BP (Fmm2, No. 42) | GFN1-xTB (tight binding) | volume 16.1 Å³ per atom [lab value: BP (F-43m): volume = 11.68 Å³/atom (diffraction)]
HfWO4 (Cmmm) | DFT (PBEsol) | volume 11.8 Å³ per atom
Ti6SnSb (P-6m2, No. 187), at 7.5 GPa | SevenNet-0 (machine-learned potential) | volume 16.8 Å³ per atom
WSe3 (P6/mmm, No. 191) | DFT (PBE) | volume 33.0 Å³ per atom
TiGeO4 (Cmmm) | DFT (PBE) | volume 10.2 Å³ per atom
SnPbS2 (P4/mmm, No. 123) | DFT (PBEsol) | volume 24.7 Å³ per atom
InAuSb2 (P3m1) | revPBE | volume 34.5 Å³ per atom
MgCd3Zn2O6 (P3m1, No. 156) | MACE-MPA-0 (machine-learned potential) | volume 14.6 Å³ per atom
Mg4As2S (P-6m2, No. 187) | PBEsol+SOC | volume 26.0 Å³ per atom
CoNiCu (Imm2, No. 44), -1.5% biaxial strain in the (100) plane | EAM (force field) | volume 11.1 Å³ per atom
TiVMoN3 (P3m1, No. 156) | DFT (PBEsol) | volume 9.2 Å³ per atom
ordered Sn0.5Ge0.5O2 (Cmmm, No. 65), +1.5% biaxial strain in the (001) plane | MACE-MPA-0 (machine-learned potential) | volume 11.3 Å³ per atom